DFT results

DFT (PBE) gives CsCl-type PdAl an atomic volume of 14.6 Å3/atom.

revPBE predicts that ordered LiTa₀.₅Nb₀.₅O₃ (space group P4/m) has a CBM effective mass of 0.46 m_e.

r2SCAN meta-GGA predicts that magnesia (MgO) (space group P4₂/mnm) has a B_0 of 117 GPa. In experiments on MgO (rocksalt, Fm-3m), the bulk modulus is 161.6 GPa (single crystal, ultrasonic resonance).

DFT (PBEsol) gives RuCoSi2 (space group P4/mmm) (at 12 GPa) a theoretical E_gap of 0.00 eV.

PET-MAD-S 1.6+D3(BJ) (machine-learned potential) gives Sb2Te3 (space group R-3m) (at 2 GPa) an atomic volume of 30.9 Å3/atom. In experiments on Sb2Te3 (R-3m) at ambient pressure, the volume is 31.24 Å³/atom (diffraction).

r2SCAN meta-GGA gives LiCdMnF₆ (space group C2/c) a largest local spin magnetic moment μ_spin of 3.750 μB.

DFT (PBEsol) predicts that Mg₂TiMnO₆ (space group P4/mmm) (remark: not the ground state) has an atomic volume of 10.4 Å3/atom.

PET-OMat-S (machine-learned potential) gives TiTa₂NbC₄ (space group Cmmm) an atomic volume of 11.0 Å3/atom.

MACE-MPA-0 (machine-learned potential) gives CdNiO2 (space group Fd-3m) a B_0 of 174 GPa.

HSE06@PBE gives GaBPAs (space group R3m) a theoretical E_gap of 1.38 eV.

GFN1-xTB (tight binding) predicts that W3MoS2Se6 (space group P3m1) has an atomic volume of 18.5 Å3/atom.

CHGNet 0.3.0 (machine-learned potential) gives CoGe (space group Pm-3m) a G_VRH of 24.97 GPa, an isotropic Young's modulus in the Voigt–Reuss–Hill (VRH) scheme of 72.38 GPa, an elastic stiffness constant C11 of 250.8 GPa, an elastic stiffness constant C12 of 230.2 GPa, an elastic stiffness constant C44 of 44.59 GPa and a Hill-averaged Poisson ratio of 0.449.

DFT (PBEsol) gives PbSrHf₂O₆ (space group Fm3̄m) an E_f of -3.03 eV per atom.

GFN1-xTB (tight binding) predicts that ordered Al₀.₂₅Ga₀.₇₅N (space group Pm) has an atomic volume of 12.8 Å3/atom.

DFT (PBEsol) predicts that CdHgSTe (space group P3m1) (-1.5% biaxial strain in the (0001) plane) has a lowest ω_opt(Γ) (< 0 if imaginary) of 19.28 cm-1.

PET-OMat-S (machine-learned potential) predicts that PtPdGeSi (space group Pm) (-3% uniaxial strain along [100]) has an atomic volume of 15.9 Å3/atom.

DFT (PBEsol) predicts that AgVOSe (space group Pmm2) has a unit cell dimension a of 3.523 Å, a b-axis lattice constant of 3.714 Å, a c-axis length of 5.436 Å, a density of 5.925 g cm⁻³ and an average nearest-neighbour interatomic distance of 2.115 Å.

HSE06@PBE predicts that ordered Cd₀.₅Zn₀.₅Te (space group Pmn2₁) has a theoretical E_gap of 1.46 eV.

DFT (PBE) gives TiTaNb₂Co₄ (space group Amm2) (uniaxially strained by -0.8% along [001]) a mean density of states in a window of roughly ±0.2 eV centred on E_F of 0.900 states/eV per atom.

DFT (PBE) predicts that AlB5N6 (space group P3m1) (+1% uniaxial strain along [1-100]) has an average lateral strain of -0.122 %.

DFT (PBEsol) gives a sheet of Y2C2IBr a mean density of states in a window of roughly ±0.2 eV centred on E_F of 0.302 states/eV per atom.

WC gives cubic pyrochlore calcium pyroniobate (under biaxial strain of -0.5% in the (110) plane) a theoretical E_gap of 1.59 eV. When unstrained Ca2Nb2O7 (phase not stated) is measured, the band gap is 4.3 eV (powder).

SevenNet-0 (machine-learned potential) predicts that B₆AsSb₅ (space group P3m1) has a lowest ω_opt(Γ) (< 0 if imaginary) of 42.92 cm-1.

DFT-LDA gives sodium bismuth fluoride (NaBiF₄) (space group R3̄m) a G_VRH of 28.11 GPa, an isotropic Young's modulus in the Voigt–Reuss–Hill (VRH) scheme of 72.74 GPa, an elastic stiffness constant C11 of 128.2 GPa, an elastic stiffness constant C12 of 57.95 GPa and an elastic stiffness constant C13 of 33.79 GPa.

DFT-LDA predicts that TiNiCu (space group I4mm) (uniaxially strained by -1% along [110]) has a mean density of states in a window of roughly ±0.2 eV centred on E_F of 0.483 states/eV per atom, a Fermi-surface average of v_F of 3.529 10⁵ m/s, a strain energy E_s of 1.239 meV per atom and a uniaxial stress (+ tensile, − compressive) of -3.067 GPa.

DFT (PBE) gives NaAgCl₂ (space group P3m1) a theoretical smallest direct gap of 2.108 eV.

DFT-LDA predicts that TiSi (space group Cmmm) (+2% uniaxial strain along [001]) has a mean density of states in a window of roughly ±0.2 eV centred on E_F of 0.566 states/eV per atom and a Fermi-surface average of v_F of 4.621 10⁵ m/s.

DFT (PBEsol) predicts that ordered Mg₀.₂₅Cd₀.₇₅S₀.₅Se₀.₅ (space group Amm2) (under biaxial strain of +1.2% in the (010) plane) has a unit cell dimension a of 4.236 Å, a b-axis lattice constant of 8.253 Å, a c-axis length of 11.93 Å, a density of 4.649 g cm⁻³, an average nearest-neighbour interatomic distance of 2.532 Å and a shortest Se nearest-neighbour distance of 2.586 Å.

TPSS gives HfZrSn2O8 (space group C2/m) (remark: doubtful: it includes the strain energy of another functional's geometry) an E_f of -2.61 eV per atom.

PET-OMat-S (machine-learned potential) gives ordered Ni₂Hf₀.₅Zr₀.₅Si₂ (space group Cmmm) (uniaxially strained by +0.5% along [010]) an atomic volume of 13.7 Å3/atom.

MACE-MPA-0 (machine-learned potential) gives VFe₂Sn (space group Ama2) an atomic volume of 14.3 Å3/atom. When VFe2Sn (Fm-3m) is measured, the volume is 13.23 Å³/atom (diffraction).

r2SCAN meta-GGA predicts that a sheet of SnSb2Te4 has an electron affinity χ of 4.21 eV.